First-principles data

D023 Al3Zr in I4/mmm, (100) facet, 6.0 Å thick layer by DFT-PBE -> density of states within about 0.2 eV of the Fermi level 0.687 states/eV per atom
Cd3Hg3S3TeSe2 in P31m, (10-10) surface, 12.8 Å film by PET-MAD-S 1.6 (machine-learned potential) -> surface energy 0.24 J/m²
InGa2P3 in Cmc21, (110) surface, 3.9 Å film by DFT (LDA) (remark: doubtful: it includes the strain energy of another functional's geometry) -> surface energy 0.67 J/m²
TaSi2 in I4/mmm by RPBE -> volume 14.9 Å³ per atom; vs expt.: TaSi2 (P6422): volume = 14.47 Å³/atom (diffraction)